First-principles data

| formula | space group | system | method | remark | V/N [Å3/atom] | experiment |
|---|---|---|---|---|---|---|
| Rb2PtI6 | Fm-3m | +1.5% biaxial strain in the (001) plane | PBEsol | - | 38.9 | unstrained Rb2PtI6 (Fm-3m): volume = 39.20 Å³/atom (diffraction) |
| rhombohedral Ga₄PAsSb₂ | R3m | - | LDA | - | 24.3 | - |
| rhombohedral Cr₇HgO₁₂ | R3̄ | - | PBE+U | - | 10.4 | - |
| orthorhombic Ba₂MnAlO₅ | Imma | - | PBE+U | - | 14.8 | - |
| monoclinic ZrO₂ | P2₁/c | - | LDA | - | 11.4 | volume = 11.73 Å³/atom (298 K, diffraction) |
| cubic PdSi | Fm3̄m | at p = 1.5 GPa | PBE | - | 16.1 | PdSi (Pnma) at ambient pressure: volume = 14.65 Å³/atom (diffraction) |
| CdI2-type CoBr₂ | - | without spin polarization | LDA+U | - | 20.0 | - |
| tetragonal LaVZn₂ | P4/mmm | - | PBEsol | not the ground state | 18.8 | - |